{"compound": "PtHfSr2O6", "space_group": "Fm-3m, no. 225", "system": "at 2.5 GPa", "method": "r2SCAN", "V/N [Å3/atom]": 12.9}
{"compound": "TiZr2Se3Te3", "space_group": "P3m1", "system": "on the lattice of HfZr2Se3Te3", "method": "TM", "calculated band gap [eV]": 0.00}
{"compound": "Fe3Pd2Co3", "space_group": "P3m1, no. 156", "method": "HSE12s", "net magnetic moment μ [μB/atom]": 2.04}
{"compound": "Zn3Cd2MgS6", "space_group": "P3m1, no. 156", "system": "+1% biaxial strain in the (11-20) plane", "method": "evGW@r2SCAN", "calculated band gap [eV]": 2.96}
{"compound": "CsIO3", "space_group": "R3m", "method": "BLYP", "lowest q = 0 optical phonon frequency ν_opt (minus sign if imaginary) [1/cm]": 63.79}
{"compound": "CuPTe3", "space_group": "Cmc21, no. 36", "method": "optB86b-vdW", "electronic density of states near the Fermi level (within about 0.2 eV) [states/eV per atom]": 0.172}
{"compound": "Al2SrRa2As4", "space_group": "C2/m, no. 12", "method": "HSE06", "calculated band gap [eV]": 0.79}
{"compound": "Pd2SrB2", "space_group": "Fddd, no. 70", "method": "PBEsol+DMFT", "long-time d-shell moment in the paramagnet (maximum over sites) [μ_B]": 0.023, "maximum equal-time d-shell moment [μ_B]": 0.862, "quasiparticle mass renormalisation": 1.011}
{"compound": "MgCo2B2", "space_group": "I4/mmm", "method": "RPA@PBEsol", "remark": "doubtful: it includes the strain energy of another functional's geometry", "enthalpy of formation [eV per atom]": -0.22}
{"compound": "ZnAuAgSiSe4", "space_group": "I-4, no. 82", "method": "MN15", "calculated lowest direct bandgap [eV]": 2.394}
{"compound": "ordered Cu2Cd0.5Hg0.5SnTe4", "space_group": "Amm2, no. 38", "system": "at 4 GPa", "method": "HSE06", "calculated lowest direct bandgap [eV]": 0.550}
{"compound": "BiAu3", "space_group": "I4/mmm, no. 139", "method": "r2SCAN", "electronic density of states near the Fermi level (within about 0.2 eV) [states/eV per atom]": 0.379, "Fermi velocity averaged over the Fermi surface [10⁵ m/s]": 7.459}
{"compound": "FeRh2Se6", "space_group": "C2/m, no. 12", "method": "PET-OMat-S (machine-learned potential)", "Voigt–Reuss–Hill shear modulus [GPa]": 47.59, "Young's modulus E in the Hill approximation [GPa]": 122.4, "Poisson's ratio (Hill)": 0.285, "polycrystalline longitudinal sound velocity [km s⁻¹]": 4.678, "isotropic aggregate VS [km s⁻¹]": 2.563, "Debye temperature from elastic constants [K]": 320.4}
{"compound": "Cu4YCd", "space_group": "F-43m, no. 216", "method": "PBEsol", "remark": "without LO-TO splitting", "highest phonon wavenumber at q = 0 (without LO–TO splitting) [1/cm]": 269}
{"compound": "GaCuHf", "space_group": "P-62m, no. 189", "method": "MACE-MPA-0 (machine-learned potential)", "V/N [Å3/atom]": 16.1}
{"compound": "C8H9BrN2O3", "space_group": "P-1, no. 2", "method": "HSE03+SOC", "remark": "doubtful", "average electron effective mass [m_e]": 4.09}
{"compound": "NiFe2Hf3", "space_group": "I4/mmm, no. 139", "system": "I4/mmm order with 67% unlike pairs", "method": "PBEsol", "electronic density of states near the Fermi level (within about 0.4 eV) [states/eV per atom]": 0.789, "Voigt–Reuss–Hill shear modulus [GPa]": 65.49, "Young's modulus E in the Hill approximation [GPa]": 175.2, "highest Γ-point phonon frequency of the simulation cell [1/cm]": 224.6, "energy per atom referenced to the P4/mmm atomic arrangement [meV/atom]": 3.958, "Poisson's ratio (Hill)": 0.338}
{"compound": "WSbBi", "space_group": "I4/mmm, no. 139", "system": "-0.8% uniaxial strain along [001]", "method": "SG4", "electronic density of states near the Fermi level (within about 0.2 eV) [states/eV per atom]": 0.481}
{"compound": "GaNaTe2", "space_group": "P-4m2, no. 115", "system": "-1% biaxial strain in the (001) plane", "method": "HSE06", "strong-absorption onset (α = 10 μm⁻¹) [eV]": 3.080, "reflectance (589 nm) [%]": 20.44, "RI at 589 nm": 2.640, "optical constant k at λ = 589 nm": 0.157, "RI at 193 nm": 2.147, "optical constant k at λ = 193 nm": 1.944}
{"compound": "ZnSnPb2S4", "space_group": "Pm, no. 6", "system": "at 4 GPa", "method": "LDA", "reciprocal of the direction-averaged inverse hole effective mass [m_e]": 0.445}
{"compound": "ordered Pb2Se2.5S0.5", "space_group": "C2/m, no. 12", "method": "PBEsol", "calculated band gap [eV]": 0.00}
{"compound": "TiMg8Si3O16", "space_group": "Pm, no. 6", "method": "r2SCAN", "V/N [Å3/atom]": 10.5}
{"compound": "Sn3Pt2", "space_group": "P21/m, no. 11", "system": "-1.5% biaxial strain in the (010) plane", "method": "PBEsol", "V/N [Å3/atom]": 22.2, "expt.": "unstrained Sn3Pt2 (P63/mmc): volume 21.08 Å³/atom (diffraction)"}
{"compound": "AlCoIrMn", "space_group": "P4/nmm, no. 129", "system": "+1.6% uniaxial strain along [001]", "method": "rVV10", "V/N [Å3/atom]": 13.2}
{"compound": "Ga5Al2As3Sb4", "space_group": "R3m", "method": "LDA", "remark": "doubtful: it includes the strain energy of another functional's geometry", "enthalpy of formation [eV per atom]": -0.21}
{"compound": "CH4N2Se", "space_group": "P-421m, no. 113", "method": "MACE-MPA-0+D3(BJ) (machine-learned potential)", "V/N [Å3/atom]": 13.3}
{"compound": "PbMg3SrN4", "space_group": "P1, no. 1", "system": "Cm order with 36% unlike pairs", "method": "PET-MAD-S 1.6+D3(BJ) (machine-learned potential)", "V/N [Å3/atom]": 14.6}
{"compound": "Hf6NO", "space_group": "R-3, no. 148", "method": "r2SCAN", "V/N [Å3/atom]": 17.2}
{"compound": "C18H12N6NiS4", "space_group": "P-1, no. 2", "system": "at 1 GPa", "method": "rVV10", "V/N [Å3/atom]": 11.7, "expt.": "C18H12N6NiS4 (P-1) at ambient pressure: volume 12.44 Å³/atom (100 K, diffraction)"}
{"compound": "Al4Ga2AsSb5", "space_group": "P3m1, no. 156", "method": "GAM", "Voigt–Reuss–Hill shear modulus [GPa]": 29.86, "Young's modulus E in the Hill approximation [GPa]": 73.11, "C11 [GPa]": 87.78, "C12 [GPa]": 25.44, "C13 [GPa]": 19.23, "C33 [GPa]": 94.41}
{"compound": "Ga4N2PAs", "space_group": "P3m1, no. 156", "system": "P3m1 order with 40% unlike pairs", "method": "optB88-vdW", "electronic density of states near the Fermi level (within about 0.4 eV) [states/eV per atom]": 0.085}
{"compound": "vanadium oxydibromide", "space_group": "Immm, no. 71", "system": "no spin", "method": "rev-vdW-DF2", "electronic density of states near the Fermi level (within about 0.4 eV) [states/eV per atom]": 0.659, "energy relative to the solution obtained from ferromagnetic initial spins [meV per V atom]": 131.7}